Task: estimate the DFT (PBEsol) result for CoCu (P6_3/mmc).
Answer: net magnetic moment μ 0.76 μ_B/atom

Task: estimate the DFT (PBEsol) result for Co2Ta (Fd-3m) (ε_biax = -0.5% in the (111) plane).
Answer: net magnetic moment μ 0.21 μ_B/atom

Task: estimate the DFT (PBE) result for Ru5Ta3W2 (P2/m) (ε_biax = +2% in the (001) plane).
Answer: atomic volume 15.9 Å³ per atom

Task: estimate the revPBE result for GeN2Zn (P3m1).
Answer: enthalpy of formation 0.15 eV/atom

Task: estimate the rVV10 result for BInN2 (P-6m2).
Answer: atomic volume 15.0 Å³ per atom

Q: What does r2SCAN meta-GGA give for ordered Ta0.5Nb0.5WO4 (Pm)?
A: The atomic volume is 11.4 Å³ per atom.

Q: What does SevenNet-l3i5+D3(BJ) (machine-learned potential) give for RbAlO2 (Pna21) (-3% biaxial strain in the (001) plane, other dimensions held) (remark: doubtful)?
A: The strain energy Es is 18.76 meV per atom and the average in-plane stress (σxx + σyy)/2 (tensile > 0) is -6.796 GPa.

Q: What does MS2 give for NbMoS4 (P-6m2) (+1.5% uniaxial strain along [11-20])?
A: The near-Fermi-level density of states (DOS, window half-width ≈ 0.2 eV) is 0.423 states/eV per atom.

Q: What does DFT (PBE) give for HgMnTe2 (P-4m2) (ε_biax = +1.5% in the (001) plane)?
A: The largest on-site spin moment is 4.108 μB, the strain energy Es is 1.581 meV per atom and the average in-plane stress (σxx + σyy)/2 (tensile > 0) is 0.518 GPa.

Q: What does PBE+D3(BJ) give for HfS4Sn (P-3m1) (+1% strain along [11-20], no Poisson relaxation)?
A: The strain energy Es is 0.920 meV per atom and the uniaxial normal stress (compression negative) is 1.315 GPa.

Task: estimate the PET-OMat-S (machine-learned potential) result for In2PSb (R3m) (remark: without LO-TO splitting).
Answer: highest Γ-point phonon frequency 277 cm⁻¹

Task: estimate the HSEsol result for antiperovskite BiCa3N.
Answer: calculated Eg 1.00 eV

Q: What does PET-OMAD-S+D3(BJ) (machine-learned potential) give for Ga3AlP2As2 (Pm) (+1.6% biaxial strain in the (001) plane)?
A: The strain energy Es is 5.093 meV per atom and the average in-plane stress (σxx + σyy)/2 (tensile > 0) is 2.435 GPa.

Q: What does MACE-MPA-0 (machine-learned potential) give for O3SnZn (Pca2_1)?
A: The atomic volume is 11.5 Å³ per atom.

Q: What does DFT (PBEsol) give for Cs2PdI2F4 (C2/m) (remark: doubtful: it includes the strain energy of another functional's geometry)?
A: The enthalpy of formation is -1.87 eV/atom.

Task: estimate the DFT (PBE) result for O3-NaO2Sc (-1.2% [0001] uniaxial strain) (remark: without LO-TO splitting).
Answer: highest Γ-point phonon frequency 520 cm⁻¹

Q: What does LAK give for Cu3O4Ti (P2/m)?
A: The calculated Eg is 0.59 eV.
Measurements on Cu3O4Ti (phase not stated) find an optical gap of 2.15 eV (powder, Tauc plot with exponent 1/2, UV-Vis DRS Tauc plot).

Q: What does r2SCAN meta-GGA give for Na2ZnHfO4 (C2/m)?
A: The lowest optical-branch frequency at the BZ center (negative for an imaginary mode) is 108.2 cm⁻¹.

Q: What does revTPSS give for Al3C6Zr4 (P6_3/mmc)?
A: The near-Fermi-level density of states (DOS, window half-width ≈ 0.4 eV) is 0.095 states/eV per atom.

Q: What does DFT (PBEsol) give for a 2D sheet of MoSe2 (in-plane uniaxial ε = +0.5%, ⊥ shortest lattice translation)?
A: The mean nearest-neighbor separation is 2.515 Å, the thickness d from the bottommost to the topmost atom is 3.324 Å, the distance from molybdenum to the closest atom in its first coordination shell is 2.515 Å, the first-shell Mo bond distance (max.) is 2.519 Å and the lateral strain ε_lat (in-plane) is -0.104 %.

Task: estimate the DFT (PBEsol) result for COTl2 (P3m1).
Answer: near-Fermi-level density of states (DOS, window half-width ≈ 0.2 eV) 0.223 states/eV per atom and average Fermi velocity 4.325 10⁵ m/s

Task: estimate the AM05 result for ordered Sc0.5Al0.5N (P-4m2) (using the GaAlN2 cell parameters).
Answer: calculated minimum direct band gap 2.824 eV

Task: estimate the DFT (PBEsol) result for C14 Laves phase Fe2Ti (P6_3/mmc) (+3% [11-20] uniaxial strain).
Answer: near-Fermi-level density of states (DOS, window half-width ≈ 0.4 eV) 1.310 states/eV per atom, DOS spin polarization near EF -10.55 %, largest on-site spin moment 1.073 μB and uniaxial normal stress (compression negative) 6.504 GPa
Measurements on Fe2Ti (P63/mmc) find an ordered moment of 1.4 μB (for Fe, the largest, on the 6h site, at 4 K).

Q: What does DFT (PBE) give for Al6Cu2Ru (Cmmm) (remark: doubtful: it includes the strain energy of another functional's geometry)?
A: The configurational energy (I4/mmm ordering taken as zero) is -2.582 meV per atom.